Calculated properties

With LDA, we obtain for Al4PAs3 (P-4m2, #115) a lowest zone-center optical phonon frequency (negative if imaginary) of 83.04 cm⁻¹.
Calculations on TiAg (P-6m2, #187) (superlattice with 1/1 periodicity) with LDA yield an electronic density of states near the Fermi level (within about 0.4 eV) of 1.099 states/eV per atom.
With r²SCAN+D3(BJ)-ATM, we obtain for scheelite-type CaMoO4 (I41/a) a V/N of 12.8 Å³ per atom. In the lab, CaMoO4 (I41/a) shows a volume of 12.98 Å³/atom (diffraction).
Calculations on Sn2GeS2Se4 (P3m1, #156) with HSE06+D3(BJ) yield a V/N of 22.6 Å³ per atom.
With AM05, we obtain for LaPt2Ge2 (I4/mmm) (on the lattice of LaNi2Ge2) an electronic density of states near the Fermi level (within about 0.2 eV) of 0.650 states/eV per atom.
With r2SCAN, we obtain for YNiB2 (Amm2, #38) (in the YNiC2 lattice) (remark: without LO-TO splitting) a top zone-centre optical mode of 1147 cm⁻¹.
With LDA, we obtain for TiTaCr4 (F-43m, #216) an electronic density of states near the Fermi level (within about 0.2 eV) of 0.630 states/eV per atom.
With SCAN, we obtain for Mo2ZnC (P-6m2, #187) an electronic density of states near the Fermi level (within about 0.2 eV) of 0.357 states/eV per atom and an avg. Fermi velocity v_F of 3.337 10⁵ m/s.
Calculations on Au2ZnSiSe4 (I-4, #82) with LC-ωPBE yield a V/N of 22.9 Å³ per atom.
With SevenNet-l3i5 (machine-learned potential), we obtain for CsLiGeF6 (P312, #149) (under biaxial strain of +1.5% in the (0001) plane) a lowest zone-center optical phonon frequency (negative if imaginary) of 50.64 cm⁻¹.
With HSE06, we obtain for NiRh4Al5 (P4/m) an electronic density of states near the Fermi level (within about 0.2 eV) of 0.238 states/eV per atom.
With LAK, we obtain for LuB2C2 (I4/mcm, #140) a formation energy from the elements of -0.44 eV per atom.
Calculations on hexagonal ZnTe (P63mc, #186) (under biaxial strain of +1.2% in the (10-10) plane) with rev-vdW-DF2 yield a strain energy of 1.979 meV atom⁻¹ and an average in-plane normal stress (+ tensile, − compressive) of 0.972 GPa.
With r2SCAN, we obtain for La3AlC (Pm-3m, #221) a crystal density of 5.332 g/cm3, a mean nearest-neighbor separation of 2.824 Å, a cell parameter a of 5.216 Å and a mean distance between the lanthanum site and the 2 closest atoms of 2.608 Å.
With MACE-MPA-0+D3(BJ) (machine-learned potential), we obtain for LiTlO (R-3m) a formation energy from the elements of -1.35 eV per atom.
With PBEsol+U, we obtain for KVF2Cl2 (P4/mmm) a maximum site-projected spin moment of 1.873 μB.
With r²SCAN+SOC, we obtain for V2CN (P3m1, #156) a V/N of 8.8 Å³ per atom.
Calculations on Co3Al (Fm-3m) with MACE-MPA-0 (machine-learned potential) yield a V/N of 11.5 Å³ per atom.
With vdW-DF-cx, we obtain for RuPt (P4/mmm, #123) an electronic density of states near the Fermi level (within about 0.2 eV) of 1.377 states/eV per atom and an avg. Fermi velocity v_F of 4.736 10⁵ m/s.
With PBEsol, we obtain for Hf2AgCu (P4/mmm) (remark: without LO-TO splitting) a top zone-centre optical mode of 173 cm⁻¹.
Calculations on CsCaLaCl6 (P312, #149) (in the CsCaLaBr6 lattice) with LDA (remark: doubtful: it relaxed to a cell whose proportions differ from the given one's by over 8%) yield a calculated min. direct gap of 5.055 eV.
Calculations on At2Cl (C2, #5) with LDA (remark: without LO-TO splitting) yield a top zone-centre optical mode of 243 cm⁻¹.
Calculations on LaGe2NbO8 (I-4m2) with HSE06 yield a calculated min. direct gap of 4.093 eV.
Calculations on Mo3S3Se2Te (Cm, #8) (under biaxial strain of -0.75% in the (001) plane) with rVV10 (remark: without LO-TO splitting) yield a top zone-centre optical mode of 402 cm⁻¹.